ZnSc2Se4 spinel, compare: mixture; RPBE; volume in RPBE 25.09 Å³ per atom; formation energy in RPBE -1.354 eV per atom
Pd2Ga [I4/mmm], compare: structure; RPBE; volume in RPBE 15.42 Å³ per atom; formation energy in RPBE -0.544 eV per atom; vs observed: Pd2Ga (Pnma): volume 14.54 Å³/atom (diffraction), formation enthalpy -193.2 kJ/mol, or -0.6675 eV/atom (powder, direct synthesis calorimetry)
BaMg2Sb2 [I4/mmm], compare: structure; RPBE; volume in RPBE 32.33 Å³ per atom; formation energy in RPBE -0.749 eV per atom; vs observed: BaMg2Sb2 (P-3m1): volume 31.92 Å³/atom (diffraction)
CaSi(OH)6 [R3], compare: mixture; RPBE; volume in RPBE 9.47 Å³ per atom; formation energy in RPBE -1.514 eV per atom
YAuSn [P63mc], compare: structure; RPBE; volume in RPBE 24.59 Å³ per atom; formation energy in RPBE -0.806 eV per atom; vs observed: volume 22.87 Å³/atom (diffraction)
double perovskite barium lutetium tantalate, compare: mixture; RPBE; volume in RPBE 15.47 Å³ per atom; formation energy in RPBE -2.988 eV per atom
Rb2KScF6 [R3], compare: structure; RPBE; volume in RPBE 21.89 Å³ per atom; formation energy in RPBE -3.203 eV per atom; vs observed: Rb2KScF6 (P21/c): volume 18.16 Å³/atom (150 K, diffraction)
LaWO3N [Cc], compare: mixture; RPBE; volume in RPBE 15.10 Å³ per atom; formation energy in RPBE -2.180 eV per atom
LiMnPO4·6H2O [R3], compare: mixture; RPBE; volume in RPBE 9.48 Å³ per atom; formation energy in RPBE -1.178 eV per atom; largest moment on an atom in RPBE 4.22 μB
Cs2Hf4O9 [C2/m], compare: mixture; RPBE; volume in RPBE 16.10 Å³ per atom; formation energy in RPBE -2.840 eV per atom
Sc3TlB [Pm-3m], compare: mixture; RPBE; volume in RPBE 21.24 Å³ per atom; formation energy in RPBE -0.341 eV per atom; vs observed: volume 18.47 Å³/atom (diffraction)
Hf9S [P-6m2], compare: mixture; RPBE; volume in RPBE 22.26 Å³ per atom; formation energy in RPBE -0.261 eV per atom
WNiIr [P21/m], compare: mixture; RPBE; volume in RPBE 14.02 Å³ per atom; formation energy in RPBE -0.217 eV per atom
LiTi3O5 [Cm], compare: mixture; RPBE; volume in RPBE 10.10 Å³ per atom; formation energy in RPBE -2.575 eV per atom; largest moment on an atom in RPBE 0.30 μB
BaLaAlO4 [I4mm], compare: structure; RPBE; volume in RPBE 14.21 Å³ per atom; formation energy in RPBE -2.833 eV per atom
TaOs3SiB [P-62m], compare: mixture; RPBE; volume in RPBE 13.11 Å³ per atom; formation energy in RPBE -0.396 eV per atom